MACE-MPA-0 (machine-learned potential) gives rhombohedral BaPbOS [R3m] (uniaxial [0001] strain of +2%) a V/N of 25.2 Å³ per atom.
Measurements on unstrained TiO2 (I41/amd) find a volume of 11.17 Å³/atom (diffraction). GFN1-xTB (tight binding) predicts that anatase TiO2 [I41/amd] (-1% biaxial strain in the (110) plane) has a V/N of 10.0 Å³ per atom.
In experiments on C (P63/mmc) at ambient pressure, the volume is 5.56 Å³/atom (diffraction). GFN1-xTB (tight binding) gives lonsdaleite (C) [P63/mmc] (at 8 GPa) a V/N of 5.5 Å³ per atom.
PBE predicts that In3GaO6 [R3] (-1.2% biaxial strain in the (0001) plane) has a V/N of 12.2 Å³ per atom.
LDA gives cubic caesium germanium bromide [Pm-3m] a V/N of 31.5 Å³ per atom.
r²SCAN gives RuPtInSb [Cm] a V/N of 19.3 Å³ per atom.
r²SCAN gives cubic ScAl3N4 [Pm-3m] (at 12 GPa) a V/N of 8.8 Å³ per atom.
In the lab, SiC (P63mc) shows a volume of 10.34 Å³/atom (diffraction). MEAM (force field) gives wurtzite silicon carbide a V/N of 10.3 Å³ per atom.
PET-OMat-S (machine-learned potential) predicts that monoclinic IrCoSi2 [P21] (uniaxial [100] strain of -1%) has a V/N of 12.3 Å³ per atom.
PBE predicts that orthorhombic Ta2Nb2MoC5 [Imm2] has a V/N of 11.1 Å³ per atom.
PBE gives cubic NiCoAl [F-43m] (under biaxial strain of -0.75% in the (001) plane) a V/N of 13.7 Å³ per atom.
CHGNet 0.3.0 (machine-learned potential) gives trigonal SrAl2Si2 [P-3m1] (uniaxial [0001] strain of -1%) a V/N of 23.0 Å³ per atom.
In the lab, Si3N4 (P63/m) at ambient pressure shows a volume of 10.39 Å³/atom (150 K, diffraction). GFN1-xTB (tight binding) gives β-silicon nitride (at 10 GPa) a V/N of 10.8 Å³ per atom.
LDA gives Hg2TeS [R-3m] a V/N of 23.0 Å³ per atom.
PBEsol gives tetragonal PbZnS2 [P-4m2] a V/N of 25.8 Å³ per atom.
SevenNet-l3i5 (machine-learned potential) gives trigonal Hf3NbFe8 [P3m1] (uniaxial [0001] strain of +0.8%) a V/N of 14.0 Å³ per atom.